DFT results

Crystal & Space group & System & measured & Theory & Remark & Result \\
\hline
MnP-type IrSi & Pnma & - & density 13.1 g/cm³, a = 5.558, b = 3.211, c = 6.273 Å (diffraction, on the paper's own axes) & r²SCAN & - & mass per unit volume 12.96 g cm⁻³; ⟨d_NN⟩ 2.404 Å; length of lattice vector a 5.545 Å; unit-cell edge length b 3.242 Å; c-axis length 6.281 Å; average Ir-site bond length (10 nearest neighbors) 2.657 Å \\
Ir3Ni & Pm-3m & - & - & r2SCAN+SOC & doubtful & D(E) averaged from about 0.2 eV below to about 0.2 eV above E_F 0.928 states/eV per atom \\
PtMn2Cr & P4/mmm & - & - & r²SCAN & doubtful: it relaxed to a cell whose proportions differ from the given one's by over 8% & minimum optical phonon frequency ω_min at the Γ point (imaginary modes negative) 117.9 1/cm \\
In3Nb2HfTi6 & Cmmm & biaxially strained by +1.2% in the (001) plane & - & HSE12+SOC & - & average volume per atom 18.8 Å³/atom \\
AlGaNP & R3m & at 2 GPa & - & r²SCAN & - & average volume per atom 15.3 Å³/atom \\
ordered NbS1.75Se0.25 & Cm & - & - & r2SCAN+D3(BJ) & - & mass per unit volume 4.684 g cm⁻³; ⟨d_NN⟩ 2.477 Å; length of lattice vector a 25.24 Å; unit-cell edge length b 3.350 Å; c-axis length 5.808 Å; lattice parameter β (conventional cell) 103.0 degrees \\
PtTe & P63/mmc & - & a = 4.111, c = 5.446 Å (NiAs type) & GGA-PBEsol & - & mass per unit volume 12.52 g cm⁻³; ⟨d_NN⟩ 2.789 Å; length of lattice vector a 4.222 Å; c-axis length 5.547 Å; average Pt-site bond length (8 nearest neighbors) 2.796 Å \\
InPd3 & Pm-3m & biaxially strained by +1.5% in the (111) plane & - & r2SCAN+SOC & - & D(E) averaged from about 0.2 eV below to about 0.2 eV above E_F 0.729 states/eV per atom; average Fermi velocity 3.803 10⁵ m/s; energy difference ΔE with respect to the unstrained lattice 5.498 meV per atom; half-trace of the in-plane stress tensor (compression negative) 3.506 GPa \\
InSc6N7 & R-3 & - & - & GGA-PBEsol & without LO-TO splitting & highest-frequency Γ mode without LO–TO splitting 581 1/cm \\
Lu2Ge2O7 & C2/m & - & - & r²SCAN & without LO-TO splitting & highest-frequency Γ mode without LO–TO splitting 986 1/cm \\
CdAuKS2 & P2/c & - & - & GGA-PBEsol & - & static ε_r 10.3 \\
AlInMn & P4_2/mmc & - & - & r²SCAN & not the ground state; doubtful & C44 41.28 GPa; ν_VRH 0.230; polycrystalline P-wave velocity 4.698 km s⁻¹; transverse sound velocity v_t of the polycrystalline aggregate 2.783 km s⁻¹; Debye temperature (elastic) 340.0 K \\
MgFe2O3 & C2/m & at 3 GPa & - & HSE & not the ground state; doubtful & largest normal-mode wavenumber at the simulation cell's Brillouin-zone center 960.0 1/cm; highest spin moment of any atom 3.561 μ_B \\
Pt3Ru & P4/mmm & - & - & r2SCAN+SOC & - & average volume per atom 14.8 Å³/atom \\
K2NaCl3 & I4/mmm & - & - & GGA-PBEsol & - & calculated direct band gap 4.886 eV \\
SnTi2Te6 & P-31m & - & - & rVV10 & without LO-TO splitting & highest-frequency Γ mode without LO–TO splitting 224 1/cm \\
Ru2Rh4In5Ga & I4mm & - & - & r²SCAN & - & ΔE_f -0.39 eV per atom \\
Sb2Se2Te & R3m & [1-100] axis strained uniaxially by +1.2% & - & HSE06+D3(BJ) & - & calculated direct band gap 0.425 eV; energy difference ΔE with respect to the unstrained lattice 0.698 meV per atom; axial stress under uniaxial loading (tensile positive) 0.874 GPa \\
In2C & P63/mmc & - & - & GGA-PBEsol & - & minimum optical phonon frequency ω_min at the Γ point (imaginary modes negative) 34.65 1/cm \\
Zn2MgTe3 & Cmc2_1 & - & - & PET-OMat-S+D3(BJ) (machine-learned potential) & - & average volume per atom 29.8 Å³/atom \\
Ba2Cs2AsSb & P4mm & at 2 GPa & - & HSE & - & calculated direct band gap 1.729 eV \\
ordered Cs2S0.5Se0.5 & R-3m & - & - & HSE & - & calculated band gap 2.86 eV \\
ordered Ga0.5Al0.5N & P3m1 & - & - & MN15 & - & calculated direct band gap 5.990 eV \\
Pd2In4LiSr & Immm & - & - & r²SCAN & - & D(E) averaged from about 0.2 eV below to about 0.2 eV above E_F 0.405 states/eV per atom \\